DFT results

With MEAM (force field), we obtain for Fe5Ni (#12) a lowest optical phonon at the zone centre (negative if imaginary) of 99.74 cm⁻¹.

In the lab, GeO2 (P42/mnm) at ambient pressure shows an electronic permittivity of 4.4 (along c). In the lab, GeO2 (hexagonal, P3121) at ambient pressure shows a size of the birefringence of 0.04. In the lab, GeO2 (tetragonal, rutile, P42/mnm) at ambient pressure shows a refractive index of 2.05. Calculations on argutite (GeO2) (at 16 GPa) with DFT-PBE yield a lowest optical phonon at the zone centre (negative if imaginary) of 116.6 cm⁻¹, a mean electronic relative permittivity of 4.219, a long-wavelength refractive index (mean over directions) of 2.054 and a birefringence (extraordinary less ordinary index) of 0.080.

Calculations on rock-salt TiN (Fm-3m) (-3.6% uniaxial strain along [111], other dimensions held) with MEAM (force field) yield a lowest optical phonon at the zone centre (negative if imaginary) of 485.3 cm⁻¹.

With PET-OMat-S (machine-learned potential), we obtain for Pr2CdTiO6 (Fm-3m) a lowest optical phonon at the zone centre (negative if imaginary) of -295.5 cm⁻¹.

Calculations on rutile-type VF2 (+0.5% equibiaxial strain in (001)) with PBE+U yield a lowest optical phonon at the zone centre (negative if imaginary) of 60.01 cm⁻¹.

With DFT-PBE, we obtain for GaB2As3 (#44) (-0.5% equibiaxial strain in (001)) a lowest optical phonon at the zone centre (negative if imaginary) of 96.86 cm⁻¹.

Calculations on Ba10InAl10Sn (#25) with MACE-MPA-0 (machine-learned potential) yield a lowest optical phonon at the zone centre (negative if imaginary) of 33.32 cm⁻¹.

Measurements on ThO2 (Fm-3m) find an electronic permittivity of 4.7 (295 K, infrared ellipsometry) and a refractive index of 2.105 (single crystal, at 589.3 nm, immersion). With DFT-PBEsol, we obtain for fluorite ThO2 a lowest optical phonon at the zone centre (negative if imaginary) of 280.5 cm⁻¹, a mean electronic relative permittivity of 4.904, a long-wavelength refractive index (mean over directions) of 2.215 and a birefringence (extraordinary less ordinary index) of 0.000.

With DFT-PBE, we obtain for S (#154) a lowest optical phonon at the zone centre (negative if imaginary) of 47.88 cm⁻¹.

With MACE-MPA-0+D3(BJ) (machine-learned potential), we obtain for BiSbS3 (#160) a lowest optical phonon at the zone centre (negative if imaginary) of 47.69 cm⁻¹.

With revPBE, we obtain for wurtzite Si0.5Ge0.5 (#186) a lowest optical phonon at the zone centre (negative if imaginary) of 74.77 cm⁻¹.

With DFT (LDA), we obtain for Zr2N2O (#139) a lowest optical phonon at the zone centre (negative if imaginary) of 160.9 cm⁻¹.

Calculations on CrB4 (#71) with PET-OMat-S (machine-learned potential) yield a lowest optical phonon at the zone centre (negative if imaginary) of 426.3 cm⁻¹.

Calculations on ScGa2AlO6 (#146) with DFT-PBEsol yield a lowest optical phonon at the zone centre (negative if imaginary) of 184.7 cm⁻¹.

Calculations on ordered BaZr0.5Ti0.5O3 (#225) with DFT-PBEsol yield a lowest optical phonon at the zone centre (negative if imaginary) of 119.2 cm⁻¹, a mean electronic relative permittivity of 5.698, a long-wavelength refractive index (mean over directions) of 2.387 and a birefringence (extraordinary less ordinary index) of 0.000.

Calculations on ScBi2AlO6 (#148) with MACE-MPA-0 (machine-learned potential) yield a lowest optical phonon at the zone centre (negative if imaginary) of 89.40 cm⁻¹.